DFT results

F4HLi5 (R-3m), Cl-on-F substitution (site 1 of 2), 1 of 16 replaced | hybrid DFT (HSE06) | theoretical max. energy gap near EF: 6.197 eV | theoretical energy separation between the highest filled and lowest empty states: 6.197 eV
Ag6Rb6SbSe17 (C2) | HSE12 | theoretical max. energy gap near EF: 1.387 eV | theoretical energy separation between the highest filled and lowest empty states: 1.387 eV | largest on-site spin moment: 0.480 μB
Ba2LaO6Sb (C2/m), N-on-O substitution (4-fold site), 1 of 24 replaced | DFT (r2SCAN) | theoretical max. energy gap near EF: 2.767 eV | theoretical energy separation between the highest filled and lowest empty states: 1.325 eV
Al2As3Ga3P2 (Cm), neutral P vacancy (site 2 of 2), supercell of 30 atoms | hybrid DFT (HSE06) | theoretical max. energy gap near EF: 0.857 eV | theoretical energy separation between the highest filled and lowest empty states: 0.000 eV
AuBaS3Sc (P21/m), neutral S vacancy (next to 1 Au and 2 Sc), supercell of 48 atoms | N12 | theoretical max. energy gap near EF: 1.044 eV | theoretical energy separation between the highest filled and lowest empty states: 1.044 eV
O6ScY3 (R-3), Ga-on-Sc substitution (site 1 of 2), 1 of 4 replaced | DD-r2SCANH | theoretical max. energy gap near EF: 7.269 eV | theoretical energy separation between the highest filled and lowest empty states: 7.269 eV
O11SrTa4 (P6322), Ag-on-Ta substitution (site 1 of 2), 1 of 8 replaced | TPSSh | theoretical max. energy gap near EF: 2.748 eV | theoretical energy separation between the highest filled and lowest empty states: 1.608 eV
ordered In0.625Ga0.375N (Pm), P-on-N substitution (site 7 of 8), 1 of 16 replaced | DD-RSH-CAM | theoretical max. energy gap near EF: 0.458 eV | theoretical energy separation between the highest filled and lowest empty states: 0.458 eV
GaS (R-3m), Be-on-S substitution, 1 of 14 replaced | rVV10 | theoretical max. energy gap near EF: 0.773 eV | theoretical energy separation between the highest filled and lowest empty states: 0.773 eV [measured: GaS (3-layer polytype, R-3m): band gap 2.55 eV (film, room-temperature photoluminescence)]
BaO4W (C2/c) | DFT (PBEsol) | theoretical max. energy gap near EF: 4.700 eV | theoretical energy separation between the highest filled and lowest empty states: 4.700 eV
wurtzite-stannite CdCu2S4Si, Bi-on-Cu substitution, 25% Bi-doped | HSE03 | theoretical max. energy gap near EF: 0.686 eV | theoretical energy separation between the highest filled and lowest empty states: 0.686 eV [measured: undoped CdCu2S4Si (orthorhombic, Pmn21): band gap 2.45 eV]
BaPdTe (P63/mmc), neutral Pd vacancy, supercell of 24 atoms | HSEsol | theoretical max. energy gap near EF: 0.766 eV | theoretical energy separation between the highest filled and lowest empty states: 0.766 eV
AgInTe2 (I-42d), Ti-on-Ag substitution, 1 of 8 replaced | r2SCAN0 (remark: doubtful: the moment doesn't fit the electron count, so bands are partly filled on this k-mesh) | theoretical max. energy gap near EF: 1.428 eV | theoretical energy separation between the highest filled and lowest empty states: 0.000 eV | cell spin magnetic moment: 2.25 μB | largest on-site spin moment: 1.699 μB [measured: undoped AgInTe2 (I-42d): band gap 0.96 eV]
CrNbO6Sr2 (C2/m), neutral O interstitial, supercell of 30 atoms | hybrid DFT (HSE06) (remark: not the ground state) | theoretical max. energy gap near EF: 3.215 eV | theoretical energy separation between the highest filled and lowest empty states: 3.215 eV | cell spin magnetic moment: 9 μB | largest on-site spin moment: 2.538 μB [measured: undoped CrNbO6Sr2 (Fm-3m): band gap 2.36 eV (diffuse reflectance)]
Mg2CuAlSe4 (I-42m), Bi substituting for Mg, 1 in 8 | hybrid DFT (HSE06) | theoretical max. energy gap near EF: 1.568 eV | theoretical energy separation between the highest filled and lowest empty states: 0.368 eV | cell spin magnetic moment: 1 μB | largest on-site spin moment: 0.307 μB
Al3Ga2P2Sb3 (R3m) | r2SCAN+D3(BJ) | theoretical max. energy gap near EF: 0.803 eV | theoretical energy separation between the highest filled and lowest empty states: 0.803 eV
Ga2In5P7 (R3m) | HSE12 | theoretical max. energy gap near EF: 1.683 eV | theoretical energy separation between the highest filled and lowest empty states: 1.683 eV
melilite-type MgO7Si2Sr2, Rb-on-Sr substitution, 1 of 8 replaced | DD-r2SCANH | theoretical max. energy gap near EF: 6.314 eV | theoretical energy separation between the highest filled and lowest empty states: 1.774 eV | cell spin magnetic moment: 1 μB | largest on-site spin moment: 0.376 μB [measured: undoped MgO7Si2Sr2 (P-421m): optical gap 7.0 eV (roughly, between 10 K and room temperature, from the excitation spectra of Eu²⁺)]
BaO6OsPb (P312) | hybrid DFT (HSE06) | theoretical max. energy gap near EF: 0.953 eV | theoretical energy separation between the highest filled and lowest empty states: 0.953 eV
GeO5SnSr (C2/c), neutral Sn vacancy, supercell of 32 atoms | hybrid DFT (HSE06) | theoretical max. energy gap near EF: 1.632 eV | theoretical energy separation between the highest filled and lowest empty states: 1.359 eV | cell spin magnetic moment: 4 μB | largest on-site spin moment: 1.142 μB
Se2Si (C2/m), Sn-on-Se substitution, 1 of 24 replaced | HSE06+D3 | theoretical max. energy gap near EF: 2.442 eV | theoretical energy separation between the highest filled and lowest empty states: 2.442 eV [measured: undoped Se2Si (phase not stated): band gap 2.4 eV]
clinopyroxene GeMnO3 | TM (remark: not the ground state) | theoretical max. energy gap near EF: 0.245 eV | theoretical energy separation between the highest filled and lowest empty states: 0.245 eV
GeO3Zn (Pnma), Ga-on-Ge substitution, 1 of 8 replaced | HISS | theoretical max. energy gap near EF: 4.679 eV | theoretical energy separation between the highest filled and lowest empty states: 0.147 eV | cell spin magnetic moment: 1 μB | largest on-site spin moment: 0.224 μB
ordered ZnS0.75Te0.25 (P-4m2) | HISS+SOC | theoretical max. energy gap near EF: 2.385 eV | theoretical energy separation between the highest filled and lowest empty states: 2.385 eV